First-principles data

formula & symmetry & case & lab value & theory & remark & result \\
\hline
GaPY2 & C2/m, #12 & - & - & PBEsol & - & lattice constant a 6.690 Å; lattice constant b 3.854 Å; lattice constant c 7.582 Å; density 4.947 g/cm³; mean distance to the nearest neighbour 2.809 Å; mean distance from Ga to its 6 nearest neighbours 3.011 Å \\
zircon-type LaO4V & - & - & - & DD-r²SCANH+SOC & - & theoretical smallest direct gap 5.711 eV \\
GeMg2Se4 & Fd-3m, #227 & P = 4.5 GPa & - & PBEsol & without LO-TO splitting & highest zone-center phonon frequency 339 cm-1 \\
thortveitite-type Ge2In2O7 & - & (001)-plane biaxial strain: +1.5% & unstrained Ge2In2O7 (C2/m): volume 12.73 Å³/atom (300 K, diffraction) & PBEsol & - & volume 13.2 Å³/atom \\
ordered Cs0.25Rb0.5K0.25H & P4/mmm, #123 & - & - & PET-OMAD-S (machine-learned potential) & doubtful: the cell and its end members may not have kept one structure & energy of mixing from Rb3KH4 and Cs3KH4 in the Pm-3m structure 6.137 meV/atom \\
CoFe5Te6 & R-3, #148 & - & - & PBEsol & doubtful & bulk modulus 104 GPa \\
Ta2WNbC4 & Cmmm & - & - & MACE-MPA-0 (machine-learned potential) & - & formation energy -0.41 eV/atom \\
NbO2 & R3m, #160 & - & - & PBEsol+DMFT & - & largest lasting moment of a d shell in the paramagnet 0.310 μB; largest instantaneous moment of a d shell 1.491 μB; mass enhancement of the quasiparticles 1.303 \\
GaNbPd6 & P4/mmm, #123 & - & - & r2SCAN & - & theoretical band gap 0.00 eV \\
C5Sn3 & R3m, #160 & - & - & PBEsol & - & volume 13.7 Å³/atom \\
BaPbHf2O6 & Imm2 & - & - & LDA & - & volume 13.9 Å³/atom \\
La2MgSr & Pmm2, #25 & using the CaMgLa2 cell parameters & - & HSE06 & - & density of states within about 0.2 eV of the Fermi level 0.953 states/eV per atom; mean Fermi velocity 3.054 10⁵ m/s \\